Calculated properties

Formula	Symmetry	Case	Theory	Remark	Result	expt.
WSe2 (tungsten diselenide)	R-3m, #166	-	rev-vdW-DF2	-	volume 20.1 Å³/atom	WSe2 (P63/mmc): volume 20.26 Å³/atom (diffraction)
Ir-Ga compound IrGa	Pnma, #62	-	PBEsol	-	density of states within about 0.4 eV of the Fermi level 0.490 states/eV per atom	-
Cd4HgMgSe4Te2	Pmn2_1, #31	2 + 2 superlattice	MS2	-	hole mass (harmonic mean over directions) 0.203 m_e	-
MgAl2Se2S2	C2	1 + 1 superlattice	PBEsol	-	electron effective mass 0.49 m_e	-
SrGeO3 (strontium germanate)	Pm-3m, #221	-	r²SCAN	-	density 6.255 g/cm³; mean distance to the nearest neighbour 2.063 Å; lattice constant a 3.809 Å; mean distance from Ge to its 6 nearest neighbours 1.905 Å	SrGeO3 (triclinic, P-1): density 4.47 g/cm³ (direct density measurement)
In2SSe	-	ultrathin sheet, two layers, parallel, S over Se	HSE06@PBE	-	calculated smallest direct gap 2.075 eV	-
CeZrS4	P4/nmm	2 + 2 superlattice	r²SCAN	-	onset of strong absorption (10 per μm) 1.334 eV; reflectance at 589 nm 36.92 %; refractive index at 589 nm 3.066; extinction coefficient at 589 nm 1.706; refractive index at 193 nm 1.957; extinction coefficient at 193 nm 1.687	-
LiHg2InS4 (lithium mercury indium sulfide)	I-4, #82	-	MACE-MPA-0 (machine-learned potential)	-	formation energy -0.54 eV/atom	-
AlCu2GaN2Sr2	P2_1/m, #11	2 + 2 superlattice	HSE12s	-	volume 17.4 Å³/atom	-
CaIMgSb	-	ultrathin sheet	r²SCAN	-	calculated smallest direct gap 2.627 eV	-
Ge3SiW2	Amm2, #38	-	PET-MAD-S 1.6 (machine-learned potential)	-	bulk modulus 182 GPa	-
AsGd2O8V	I-4m2, #119	1 + 1 superlattice	HSE06	-	hole mass (harmonic mean over directions) 3.910 m_e; largest spin moment on one atom 6.944 μB	-
BaCaAu6Ga2	P4mm	2 + 2 superlattice	vdW-DF-cx	doubtful: it includes the strain energy of another functional's geometry	formation energy -0.51 eV/atom	-
PtSe3TaTe	P3m1, #156	-	optB88-vdW	-	density of states within about 0.4 eV of the Fermi level 0.356 states/eV per atom	-
Ti-Al-Sn compound Ti6AlSn	P-3m1, #164	2 + 2 superlattice	r²SCAN	-	formation energy -0.32 eV/atom	-
Ni-Mn-Fe compound Ni2MnFe	P4/mmm, #123	1 + 1 superlattice	PBEsol	not the ground state	magnetic moment 1.29 μB/atom	-
Ti2Zn3Rh3	R-3m	1 + 1 superlattice	LDA	-	density of states within about 0.4 eV of the Fermi level 0.876 states/eV per atom	-
Ta-Zn-Pt compound Ta2Zn3Pt3	Pmc2_1, #26	2 + 2 superlattice	AM05	doubtful: it includes the strain energy of another functional's geometry	formation energy -0.31 eV/atom	-
Ni2AlB2 (nickel aluminum boride)	Cmmm, #65	-	r2SCAN-L	doubtful: it includes the strain energy of another functional's geometry	formation energy -0.21 eV/atom	-
ScTiGe (scandium titanium germanide)	P4/nmm, #129	-	PET-OMat-S (machine-learned potential)	-	formation energy -0.72 eV/atom	-
Ti-Cr compound TiCr2	Fd-3m, #227	-	PET-OMat-S (machine-learned potential)	-	bulk modulus 193 GPa	TiCr2 (C14, P63/mmc): bulk modulus 159 GPa
W2RhCo	P4/mmm	-	PBEsol	-	density of states within about 0.4 eV of the Fermi level 0.704 states/eV per atom	-
Co4Ni4N (cobalt nickel nitride)	Pmm2, #25	2 + 2 superlattice	HSE06	-	density of states within about 0.4 eV of the Fermi level 0.238 states/eV per atom; spin polarisation near the Fermi level -4.86 %; largest spin moment on one atom 2.005 μB	-
Ni2B (dinickel boride)	P6_3/mmc, #194	-	r²SCAN	-	volume 9.1 Å³/atom	Ni2B (I4/mcm): volume 8.82 Å³/atom (diffraction)